DFT results

Formula	Space group	Case	Functional	Remark	Result	experimental value
AlYO3	P3m1	-1% biaxial strain in the (0001) plane	GW (G₀W₀@PBE)	-	calculated smallest direct gap 4.831 eV	-
GeSc2Sb2Te7	P3m1	-	LDA	-	energy of formation -0.58 eV/atom	-
NiCu	Pmmn	-	LAK	doubtful	density of states within about 0.4 eV of the Fermi level 0.853 states/eV per atom; spin polarisation near the Fermi level -64.42 %	-
Si2As2O	Cmc21	-	SevenNet-0+D3(BJ) (machine-learned potential)	doubtful: it relaxed to a cell whose proportions differ from the given one's by over 8%	shear modulus (Hill average) 14.10 GPa; Young's modulus (Hill average) 36.52 GPa; Poisson's ratio (Hill average) 0.295; longitudinal speed of sound in a polycrystal 3.644 km/s; transverse speed of sound in a polycrystal 1.966 km/s; elastic Debye temperature 239.8 K	-
HfTi2C3	I4/mmm	-	PBE	-	elastic constant C33 507.4 GPa; elastic constant C44 161.8 GPa; Drude plasma energy (mean over directions) 2.995 eV; Drude plasma energy (in the basal plane) 2.860 eV; Drude plasma energy (along c) 3.250 eV; resistivity times mean free path, ρλ (mean over directions) 30.39 10⁻¹⁶ Ω m²	-
α-PbO	P4/nmm	-	PBE+D3(BJ)	-	lattice constant a 4.034 Å; lattice constant c 4.994 Å; density 9.119 g/cm³; mean distance to the nearest neighbour 2.341 Å	a = 3.974, c = 5.022 Å (295 K, diffraction), density = 9.35 g/cm³ (litharge (tetragonal))
Mo2Ti2CN3	R3m	-	r2SCAN	-	energy of formation -1.00 eV/atom	-
pentlandite Co9S8	-	under biaxial strain of +1.5% in the (110) plane	revTPSS	-	density of states within about 0.4 eV of the Fermi level 0.452 states/eV per atom	-
Ca4Cu2PbBi	R-3m	-	PET-OMAD-S (machine-learned potential)	without LO-TO splitting	top optical phonon 183 cm-1	-
ordered CdS0.25Se0.5Te0.25	P4mm	-	rev-vdW-DF2	-	volume 24.0 Å³/atom	-
ordered In0.5Ga0.5P	P3m1	-2% axial strain in the [1-100] direction	HSE06@PBE	-	calculated band gap 1.25 eV	unstrained In0.5Ga0.5P (alloy, F-43m): band gap = 1.9 eV (295 K)
Fe6PtCo	P4/mmm	-	EAM (force field)	-	volume 11.5 Å³/atom	-
Sn	Fm-3m	-	LAK	-	volume 29.7 Å³/atom	Sn (I41/amd): volume = 27.05 Å³/atom (diffraction)
Na2Bi2SO3	Imm2	at 1 GPa	PBE	doubtful	shortest distance from Bi to its first shell of neighbours 2.247 Å	-
CoPt2Ni	I-4m2	-	SevenNet-l3i5 (machine-learned potential)	-	volume 13.5 Å³/atom	-
InSbSeTe2	-	atomically thin sheet	PBEsol	doubtful	ionization energy 4.64 eV	-